Computed values

formula, space group, functional, volume [Å^3/atom], observed
rhombohedral ordered Sn₀.₈₇₅Ge₀.₁₂₅Se₂, #166, r2SCAN meta-GGA, 26.8, -
tetragonal In₈PbSn₂, #139, r2SCAN meta-GGA, 27.0, -
orthorhombic TiPdPb, #42, r2SCAN meta-GGA, 20.5, -
rhombohedral TlSiSe₃, #148, r²SCAN+rVV10, 25.8, -
monoclinic AgO, #13, r2SCAN meta-GGA, 14.6, AgO (C2/c): volume = 13.33 Å³/atom (diffraction)
tetragonal BaAgHSe, #129, r2SCAN meta-GGA, 22.4, -
rhombohedral Na₂PtAl₃O₆, #166, r2SCAN meta-GGA, 9.7, -
trigonal NaLi₃Cu₂Sn₂, #156, r2SCAN meta-GGA, 20.1, -
K2Ge2TaNbO10, Pc, r2SCAN meta-GGA, 15.5, -
orthorhombic Ti₃B₂C, #63, r²SCAN+D4, 10.0, -
hexagonal ScMoC₂, #194, r2SCAN meta-GGA, 11.1, -
monoclinic Cd₂GaF₇, #14, r2SCAN meta-GGA, 11.8, -
rhombohedral Sc₂MoAs₂S₂, #160, r2SCAN meta-GGA, 20.9, -
orthorhombic Ca₄Ti₃O₁₀, #61, r2SCAN meta-GGA, 11.7, -
hexagonal HgGa₂S₂, #187, r²SCAN+rVV10, 23.6, -
orthorhombic Cu₃Zn₂Ga, #51, r2SCAN meta-GGA, 12.7, -
tetragonal GaHfNbO₆, #102, HSE06 hybrid DFT, 11.4, -
tetragonal NbMo₂Al, #131, r2SCAN meta-GGA, 15.8, -
rhombohedral AcBr₂F, #160, vdW-DF-cx, 28.9, -
rhombohedral ZrNb₃V₇Mo, #160, r2SCAN meta-GGA, 15.6, -
monoclinic Pb₄Hf₃TiO₁₂, #7, r2SCAN meta-GGA, 13.9, -
rhombohedral Pt₂SnSiSe₂, #146, r²SCAN+rVV10, 19.2, -
BaSn2P2, R-3m, r²SCAN+rVV10, 27.4, -
wurtzite ZnSe, #186, HSE06 hybrid DFT, 23.2, volume = 22.39 Å³/atom (diffraction)
rhombohedral TaGe₂P₄, #160, r²SCAN+D4, 20.2, -
Ti4Pd, I4/mmm, r2SCAN meta-GGA, 16.5, -
orthorhombic CuMnPt₂O₆, #65, r²SCAN+U, 11.1, -
tetragonal ordered Ta₀.₅Nb₀.₅Ni₄, #83, r2SCAN meta-GGA, 11.7, -
AgGaGe2P4, I-4, r2SCAN meta-GGA, 20.6, -
cristobalite-type BAsO₄, #82, HSE06 hybrid DFT, 11.6, volume = 11.26 Å³/atom (diffraction)
TlCu3In6SiTe13, P1, r2SCAN meta-GGA, 33.8, -
MgTiRuS4, Imma, r2SCAN meta-GGA, 18.7, -